gamma-trisilicon tetranitride / SCAN / calculated widest gap near the Fermi level: 4.027 eV / calculated gap between filled and empty levels: 4.027 eV; vs experimental value: band gap = 4.8 eV (cubic spinel, powder, soft X-ray absorption and emission spectroscopy)
pyrite-type copper disulphide / PBE+D3 / density of states within about 0.4 eV of the Fermi level: 0.472 states/eV per atom
SeTeW, neutral Te-on-Se antisite (Te_Se) in a sheet, 36-atom cell / DFT-PBEsol (remark: doubtful) / ionization energy: 5.26 eV
FeMnTiV in P4mm / DFT-r2SCAN / calculated band gap: 0.00 eV
Bi2Sb2S3Te3 in Cm, sheet, 2 layers / r²SCAN+rVV10 (remark: doubtful) / electron affinity: 4.67 eV
C2SiTi in P3m1 / DFT-PBE / lattice constant a: 3.193 Å / lattice constant c: 21.42 Å
NbO8TaY2 in Immm / MACE-MPA-0 (machine-learned potential) / bulk modulus: 166 GPa
Be2S2Se3TeZn4 in Cm / DFT-PBEsol / density: 4.830 g/cm³ / mean distance to the nearest neighbour: 2.278 Å / lattice constant a: 16.74 Å / lattice constant b: 3.854 Å / lattice constant c: 7.764 Å / β of the conventional cell: 103.7 °
ordered PbSe0.5Te0.5(110) surface in P4mm, 6.3 Å film / DFT-r2SCAN / calculated band gap: 1.36 eV; vs experimental value: bulk PbSe0.5Te0.5 (alloy, Fm-3m): band gap = 0.3 eV (300 K, optical gap)
CNNb2(10-10) surface in R-3m, 4.5 Å film / DFT-PBE / work function: 3.88 eV
EuPbS2 in R-3m, Li on the Pb site (Li_Pb), 25% Li / DFT-PBE / calculated widest gap near the Fermi level: 0.680 eV / calculated gap between filled and empty levels: 0.000 eV
ZrNbCN in P3m1, (11-20) surface, 9.4 Å film / DFT-PBEsol / density of states within about 0.2 eV of the Fermi level: 0.491 states/eV per atom